- C8H8O4W in Aea2, No. 41: r2SCAN+rVV10 calculated minimum direct band gap 3.41 eV, calculated energy gap including spin-orbit interaction 3.32 eV
- Mg4PdPtGe2 in P-6m2: r²SCAN shear modulus 50.6 GPa, Young's modulus 128 GPa, transverse contraction ratio 0.27, density 6.38 g/cc, inverse volume compressibility 88.5 GPa, universal anisotropy index A^U 0.33
- Ni3Bi2Se2 in C2/m: r²SCAN electric field gradient Vzz at Se 2.58 ×10²¹ V/m², selenium electric field gradient (EFG) asymmetry parameter 0.75
- Ag2Sn3Se8 in C2/m, No. 12: r2SCAN+rVV10 first-neighbor distance r(Ag–Se) 2.62 Å, first-neighbor distance r(Sn–Se) 2.63 Å
- ZrRu2 in Fd-3m, No. 227: r²SCAN V/N 16.4 Å^3/atom [measured: ZrRu2 (P63/mmc): volume = 16.23 Å³/atom (diffraction)]
- Ca5ZnGa4 in P4/mmm, No. 123: r²SCAN average Bader volume per Ca atom 14.9 Å3, average Bader volume per Zn atom 32.8 Å3, average Bader volume per Ga atom 33.9 Å3
- Y3Pt2Au in Cmmm, No. 65: r²SCAN spectral extent of optical hyperbolicity 0.00 eV, mean imaginary part of the interband dielectric function from 800 to 2500 nm 11
- YbNi4Ga in Cmmm: r²SCAN magnitude of the Yb spin magnetic moment with spin-orbit coupling 0.31 μB
- AgFe2Mo3O12 in P-1: r2SCAN+U net spin moment 0.00 μB per atom
- Au6Ge2Sb in C2/m, No. 12: r²SCAN E_form 0.07 eV per atom
- MgRuAl4 in Pmma, No. 51: r²SCAN (remark: metallic, and in good metals electrons carry most of the heat) Pugh ratio (K/G) 1.51, longitudinal sound velocity 6.87 km/s, speed of sound (transverse waves) 4.07 km/s, mean sound velocity vm 4.51 km/s, Debye temperature TD 530 K, theoretical minimum κL 1.3 W/m-K
- Li2V3O6 in P1: r2SCAN+U E_form -2.45 eV per atom
- Ba2CeNpS6 in P21/c: r2SCAN+rVV10 n(Np 5f) per atom summed over filled states 3.9, DOS-weighted average of E − E_VBM over occupied Np 5f states -0.75 eV, n(S 3p) per atom summed over filled states 4.8, DOS-weighted average of E − E_VBM over occupied S 3p states -1.92 eV
- MgCo4O8 in C2/m: r2SCAN+U electron effective mass along [100] 3.9 m_0, electron effective mass me* along the b direction 4.5 m_0
- SrNi5Ge2 in Immm, No. 71: r²SCAN interband imaginary permittivity ε″ at 0.5 eV 78, interband imaginary permittivity ε″ at 0.75 eV 54, interband imaginary permittivity ε″ at 1 eV 39, interband imaginary permittivity ε″ at 1.25 eV 34, interband imaginary permittivity ε″ at 1.5 eV 27, interband imaginary permittivity ε″ at 2 eV 15
- BaCaMgAu2 in I-4m2, No. 119: r²SCAN Fermi-level DOS including spin-orbit effects 0.58 per eV per atom